Calculated properties

With DFT-LDA, we obtain for Cu2CdTiS2Se2 (Fmm2) a calculated Eg of 0.52 eV.

Calculations on BaSrH3I (C2/m) (cell parameters taken from BaSrH3Br) with HISS+SOC yield a calculated Eg of 3.38 eV.

Calculations on Hf3TiCN3 (I4mm) with DFT-LDA yield a calculated Eg of 0.00 eV.

With DD-r2SCANH, we obtain for Cd3Zn4Te7 (R3m) a calculated Eg of 1.81 eV.

With HSEsol, we obtain for Mg2PtPd (P4/mmm) a calculated Eg of 0.00 eV.

With HSE06 hybrid DFT, we obtain for ordered Hg0.5Mg0.5Se (Pmc21) a calculated Eg of 1.60 eV.

With r2SCAN meta-GGA, we obtain for B7P2As3Sb2 (R3m) (+2.4% biaxial strain in the (11-20) plane) a calculated Eg of 0.33 eV.

Calculations on ZrV4W (F-43m) with HSE03 yield a calculated Eg of 0.00 eV.

Calculations on CsKAs2O4 (C2) (on the lattice of CsKSb2O4) with r2SCAN meta-GGA yield a calculated Eg of 2.86 eV.

With HSE06+D3(BJ), we obtain for ordered SnS1.5Te0.5 (Pm) (cell parameters taken from W2S3Te) a calculated Eg of 0.00 eV.

With GW (G0W0@HSE06), we obtain for ScAl3N4 (Amm2) (+1% biaxial strain in the (010) plane) a calculated Eg of 4.53 eV.

Calculations on Ga4As3P (P-43m) with DSH yield a calculated Eg of 1.86 eV. As measured, Ga4As3P (alloy, F-43m) has a band gap of 1.72 eV (film, photoluminescence).

With CAM-B3LYP, we obtain for Ge3Si2 (R-3m) (+3% biaxial strain in the (0001) plane) a calculated Eg of 3.03 eV. Measurements on Si0.4Ge0.6 (alloy, amorphous) find an optical gap of 1.41 eV (film, hydrogenated alloy).

With r2SCAN meta-GGA, we obtain for FeCo2Ni5 (P2/m) a calculated Eg of 0.00 eV.

With TASK, we obtain for ordered Hf0.5Zr1.5Ga (Fmm2) a calculated Eg of 0.00 eV.

Calculations on Ba2Sr2Ti2Se5S3 (P1) with DD-RSH-CAM yield a calculated Eg of 3.55 eV.